When Ga3Al3NAs5 [Pmm2] is calculated with HSE06@PBE, the theoretical bandgap energy is 1.1 eV.
We ran rSCAN on ordered In0.5Ga0.5Sb [P3m1] (biaxial ε∥ = -1%, (0001) plane) and found that its E_strained − E_unstrained is 2.063 meV per atom and its mean biaxial stress (tension positive) is -1.051 GPa.
We ran r²SCAN on SnS2 [Fd-3m] (uniaxially strained by +2% along [110]) and found that its mean atomic volume is 24 Å^3/atom.
When ordered InP0.25As0.75 [R3m] (under uniaxial strain of +2.4% in the [11-20] direction, other dimensions fixed) is calculated with GGA-PBEsol, the E_strained − E_unstrained is 4.732 meV per atom and the σ (uniaxial, tension positive) is 2.286 GPa.
When 1T-PtSe2 (+1.5% [1-100]/[0001] shear strain) is calculated with rVV10, the DOS within ~0.2 eV of EF is 0.236 states/eV per atom, the E_strained − E_unstrained is 0.438 meV per atom and the shear stress component is 0.418 GPa.
When YSc2InN4 [R3m] ((0001) plane strained biaxially by -3.6%, remaining dimensions unchanged) is calculated with MACE-MPA-0+D3(BJ) (machine-learned potential), the E_strained − E_unstrained is 52.18 meV per atom and the mean biaxial stress (tension positive) is -20.55 GPa.
When AlBNP [P3m1] (biaxial ε∥ = -3%, (0001) plane) is calculated with GGA-PBEsol (remark: doubtful), the static k value is 10.
When antiperovskite MgCNi3 (at 12 GPa) is calculated with GGA-PBE, the DOS within ~0.2 eV of EF is 0.850 states/eV per atom, the orientationally averaged unscreened plasma frequency is 3.441 eV and the product of resistivity and electron mean free path, averaged over directions is 10.81 10⁻¹⁶ Ω m². In the lab, MgCNi3 (Pm-3m) at ambient pressure shows a plasma energy of 2.11 eV (polycrystal, 300 K, Drude-Lorentz fit to infrared conductivity).